Simulation summary

Crystal, Symmetry, System, Method, Result, measured
LuScPt2, Fm-3m, -, DFT-PBEsol, net magnetization 0.0 μB/atom, -
AgScMo2O8, P-3m1, -, DFT-r2SCAN, heat of formation -2.2 eV per atom, -
PtGeTe, Pca2_1, -, r2SCAN+D4, heat of formation -0.5 eV per atom, -
SrMg2MoN4, I-42m, -, "r2SCAN with independent particles and HSE06's gap, at 589 nm", refractive-index anisotropy Δn at 589 nm (when below the direct energy gap) 0.017; index of refraction at λ = 589 nm (if hν is below the direct bandgap) 2.49, -
Sn2SO4F2, C2/c, -, r2SCAN+rVV10, heat of formation -1.8 eV per atom, -
BaHI, P4/nmm, -, DFT (LDA), attenuation length at a wavelength of 30.4 nm from time-dependent DFT 114.9 nm; attenuation length at a wavelength of 58.4 nm from time-dependent DFT 10.8 nm; R(30.4 nm) from TDDFT 0.26 %; R(58.4 nm) from TDDFT 7.8 %; absorption length ratio L_abs(30.4 nm)/L_abs(58.4 nm) 10.6, -
SrSiF6, R-3m, -, DFT-r2SCAN, mass density 4.10 g/cc; formation energy ΔEcp relative to the most competing phases -106 meV per atom; E_coh 5.28 eV per atom, -
CaLiH3, Pm-3m, gap: G0W0, the Bethe-Salpeter equation (on r2SCAN's bands), BSE binding energy of the lowest singlet exciton 0.181 eV; energy difference ΔE between the lowest bright exciton and the lowest singlet state 0.000 meV, -
GaCaLi, Pnma, -, DFT-r2SCAN, integrated solar absorptance A_sol of an optically flat surface 43 %; −Re(ε)/Im(ε) at a wavelength of 350 nm 0.79; spectral reflectance at 350 nm 58 %; luminous transmittance in daylight (10 nm film) 18 %; reflectance difference between polarizations at 350 nm 7 points; ratio of the second-largest to the largest principal plasma energy 0.98, -
CsRb(N3)2, P4/mcc, -, DFT-r2SCAN, mass density 3.10 g/cc; formation energy ΔEcp relative to the most competing phases 3 meV per atom; E_coh 3.96 eV per atom, -
Be2Rh3La, P6/mmm, -, linear response in PBEsol, λep 0.36, -
bixbyite In2O3, Ia-3, -, r2SCAN+rVV10, heat of formation -1.9 eV per atom, "formation enthalpy -925.8 kJ/mol (298 K, Kubaschewski thermochemical tables)"
ZnGeSbP, Cc, -, "r2SCAN+rVV10, averaged at 300 K", ⟨mh*⟩ 0.27 mₑ, -
Al2PbO4, Ama2, temperature: 300, Boltzmann equation in r2SCAN, Tr(κL)/3 at 300 K from DFT (r2SCAN) and the Boltzmann transport equation 2.36 W/m-K, -
BaCeNi2P2, P-3m1, -, DFT-r2SCAN, net magnetization 0.0 μB/atom, -
Al9Ir2Ba, P6/mmm, -, DFT-r2SCAN, theoretical bandgap energy 0.0 eV, -
BeMgSi, P-6m2, -, DFT-r2SCAN, "r2SCAN square-wire resistivity ρ (w = 8 nm, T = 300 K) 15.4 uOhm cm", -
PbSc2Li, I4/mmm, -, DFT-r2SCAN, net magnetization 0.0 μB/atom, -
Cs2HfO3, Cmcm, -, DFT-HSE06, theoretical bandgap energy 5.4 eV, -
PtZnAs, F-43m, -, DFT-r2SCAN, atomic volume 18 Å3/atom, -
WOBr4, I4, -, r2SCAN+rVV10, hole effective mass in the heaviest direction 10.2 mₑ; splitting between the top two valence bands at the VBM 0.00 eV; minimum interband spacing to the next-higher band over near-edge electron states 0.52 eV; smallest separation ΔE_min to the next band for near-edge hole states 0.00 eV; energy of the lowest opposite-spin conduction state above the conduction band minimum 0.00 eV; splitting between the spin-up and spin-down valence band maxima 0.00 eV, -
BaAc2AgO5, P4/mbm, -, DFT-r2SCAN, atomic volume 17 Å3/atom, -
LiSrBrCl2, P63/mmc, -, DFT-r2SCAN, net magnetization 0.0 μB/atom, -
MgLi2TeBr2, Cmc2_1, -, DFT-HSE06, theoretical min. direct gap 3.38 eV, -